## α-MnO4S
rVV10 results
energy of formation: -1.5 eV per atom
measured: formation enthalpy = -1064 kJ/mol (298 K)

## BaSn2S5 (space group Pccn)
PBEsol results
energy of formation: -0.9 eV per atom

## YAH (AlO3Y)
MS2 results
energy of formation: -3.3 eV per atom
measured: AlO3Y (perovskite, Pnma): formation enthalpy = -1813.4 kJ/mol, or -3.7589 eV/atom (298 K)

## BaF4Ni (space group Cmc2_1)
revPBE+D3 results
energy of formation: -2.7 eV per atom

## cubic Laves phase GdPt2
r2SCAN+D3 results
energy of formation: -1.2 eV per atom
measured: formation enthalpy = -299.9 kJ/mol (powder, direct synthesis calorimetry)

## cubic ClNaO3
r2SCAN results
energy of formation: -0.7 eV per atom
measured: formation enthalpy = -365.8 kJ/mol, or -0.7583 eV/atom (298 K)

## V5Ge3 (space group I4/mcm)
PET-OMATPES (a learned potential that was trained on r2SCAN), at its own relaxed structure and not DFT's results
energy of formation: -0.4 eV per atom
measured: formation enthalpy = -331.8 kJ/mol (tetragonal, 298 K)

## rock-salt AgCl (space group Fm-3m)
PBEsol results
energy of formation: -0.4 eV per atom
measured: formation enthalpy = -127 kJ/mol (298 K)